GGA-PBEsol gives LuCoAl (Pnma, #62) a formation energy of -0.5 eV/atom.

r²SCAN gives Ac2O2Te (I4/mmm, #139) a compression modulus of 65 GPa.

r²SCAN gives CuMnS2 (Cm, #8) a formation energy of -0.7 eV/atom.

r2SCAN+rVV10 gives In3AsTe3 (Cm, #8) a formation energy of -0.4 eV/atom.

r2SCAN+rVV10 predicts that the (11-1) Tl2Sn2S5 surface (C2/c, #15) has a surface energy σ of 0.3 J/m2.

r²SCAN gives the (0001) HfPbB surface (P-3m1, #164) a surface energy σ of 0.1 J/m2.

r²SCAN predicts that OsIr (P4/mmm) has a volume per atom of 14 A^3/atom.

When Sb2O5 (C2/c) is measured, the volume is 11.37 Å³/atom (diffraction). r2SCAN+rVV10 gives antimonic oxide (C2/c, #15) a volume per atom of 11 A^3/atom.

RPBE predicts that Zn15PtTe16 (I-42m, #121) (remark: relaxed again to a volume 9% larger than its try's) has a ΔE_H (RPBE) of 0.03 eV.

r²SCAN predicts that CoNi3Ge4 (Pm, #6) has a rigidity modulus of 74 GPa and a tensile modulus of 191 GPa.

r²SCAN predicts that Sc4SbO4(AsO4)3 (P-4m2) has a compression modulus of 160 GPa.

HSE predicts that Tl2Sr12Zn25O39 (P1, #1) (nonmagnetic calculation) has a theoretical E_g of 2.4 eV.

Measurements on InP (P63mc) find a band gap of 1.42 eV (nanostructure, 300 K, photoluminescence). HSE gives WZ indium monophosphide a theoretical E_g of 1.5 eV.

r2SCAN+rVV10 predicts that RbAgUS3 (Cmcm, #63) (remark: the magnetic order is undecided) has a largest local moment of 1.94 μB and a magnetisation μ_0M of 0.15 T.

HSE predicts that AgNb2O6 (Pbcn, #60) has a theoretical E_g of 2.0 eV.

HSE gives Ba6Ca2ZnSe3O18 (P-3m1, #164) a theoretical E_g of 2.6 eV.

r2SCAN+rVV10 gives NaSiO(OH)3 (R-3) a compression modulus of 48 GPa.

r2SCAN+rVV10 predicts that In4SnBi2Te (Cm, #8) has a volume per atom of 29 A^3/atom.

r2SCAN+U gives the (001) Ni8Cr2O11 surface (P-1, #2) (remark: may be polar) a surface energy σ of 1.8 J/m2.

r²SCAN gives Mg2Ir2Al (I4/mmm) a volume per atom of 15 A^3/atom.

r2SCAN+rVV10 gives Li2BiSbSe4 (R-3m, #166) a rigidity modulus of 27 GPa and a tensile modulus of 66 GPa.

r²SCAN predicts that MoIr2 (P21/m, #11) has a volume per atom of 14 A^3/atom.

r²SCAN gives Sc6Ta2C7 (C2/m, #12) a volume per atom of 13 A^3/atom.

HSE gives Sr2HfO4 (Pbca, #61) a volume per atom of 15 A^3/atom.